TlAsSe3 (P21) by PBEsol -> volume 27.8 Å³/atom
MnCuO$_{2}$ (I4$_{1}$22, no. 98) by SevenNet-l3i5 (machine-learned potential) -> volume 12.2 Å³/atom; vs experiment: MnCuO2 (C2/m): volume = 11.38 Å³/atom (diffraction)
Co$_{2}$Cu$_{4}$Al (Cm, no. 8) by MACE-MPA-0 (machine-learned potential) -> volume 11.9 Å³/atom
BaTiRhP2 (I-4m2, no. 119) by PET-MAD-S 1.6 (machine-learned potential) -> volume 21.0 Å³/atom
YbNi$_{2}$AsP (Fmm2, no. 42) by PBEsol (remark: doubtful: it relaxed to a cell whose proportions differ from the given one's by over 8%) -> volume 14.4 Å³/atom
PdFe$_{2}$CoNi (P4mm, no. 99) by EAM (force field) -> volume 12.1 Å³/atom
Ag$_{7}$CuAu (Cm, no. 8) by HISS -> volume 17.1 Å³/atom
Zr$_{2}$Zn$_{3}$ (P4/mbm, no. 127) by r²SCAN+D3(BJ)-ATM -> volume 17.6 Å³/atom